DFT results

Q: What does RPBE give for Ni₂PAs (C2/m, monoclinic)?
A: The calculated energy gap is 0.00 eV.

Q: What does DFT-PBE give for a neutral N vacancy (next to 1 In and 5 Sc) in Sc3In2N5 (C2/m) (30-atom cell, from the pure elements)?
A: The defect formation enthalpy ΔH_f is 2.96 eV.

Task: estimate the DFT-PBEsol result for the (110) surface of TiNbRu2 (P4/mmm) (6.5 Å film).
Answer: surface energy 2.57 J m-2

Task: estimate the rev-vdW-DF2 result for a sheet of WTeS (C2/m) (2 layers).
Answer: ionization potential 4.86 eV

Q: What does DFT-PBEsol give for Al_Ge (site 2 of 5) in Ge₅Si₃ (P3m1, trigonal) (1 in 20)?
A: The substitution energy E_sub is 0.47 eV.

When bulk Cs2SnCl6 (vacancy-ordered double perovskite, Fm-3m) is measured, the band gap is 3.9 eV.
Q: What does HSE06@PBE give for vacancy-ordered double perovskite Cs₂SnCl₆ (111) (6.0 Å film)?
A: The calculated direct band gap is 4.352 eV.

Task: estimate the DFT-HSE06 result for V_Sb⁰ in zinc-blende InSb (F-43m, cubic) (32-atom cell).
Answer: net spin magnetic moment per cell 1 Bohr magnetons and largest on-site spin moment 0.034 Bohr magnetons

Task: estimate the DFT (LDA) result for CdMnCl₄ (P2/m, monoclinic) (remark: doubtful).
Answer: hole conductivity effective mass (directional harmonic mean) 1.919 m0

Experiment gives CV2 (Pbcn) a volume of 10.99 Å³/atom (diffraction).
Q: What does DFT-PBEsol give for CV₂ (P-3m1, trigonal)?
A: The atomic volume is 10.7 Å^3/atom.

Q: What does DFT-PBEsol give for ReFe₃ (P6₃/mmc, hexagonal)?
A: The mean density of states in a window of roughly ±0.4 eV centred on E_F is 1.007 states/eV per atom.

Task: estimate the DFT-PBE result for Pb₂SeTe (11-20) (R-3m, rhombohedral) (6.8 Å film).
Answer: vacuum work function 4.44 eV

Q: What does DFT (LDA) give for a nanosheet of Sb₄Se₃Te₃ (Pm, monoclinic) (2 layers) (remark: doubtful)?
A: The ionization potential is 4.82 eV.

Task: estimate the r2SCAN+rVV10 result for TiWNi₂ (P4/mmm, tetragonal).
Answer: net magnetization 0.16 Bohr magnetons per atom

Q: What does WC give for LaAlO₃ (100) (I4/mcm, tetragonal) (8.1 Å film)?
A: The ionization potential is 6.07 eV.

Q: What does PET-OMAD-S (machine-learned potential) give for LiSbTe₂ (11-20) (R-3m, rhombohedral) (6.4 Å film)?
A: The surface energy is 0.54 J m-2.

Task: estimate the PBE+D3(BJ) result for MgZnSiO₄ (Imma, orthorhombic).
Answer: calculated largest eigenvalue gap in the neighborhood of the Fermi level 2.936 eV and calculated energy gap between occupied and unoccupied states 2.936 eV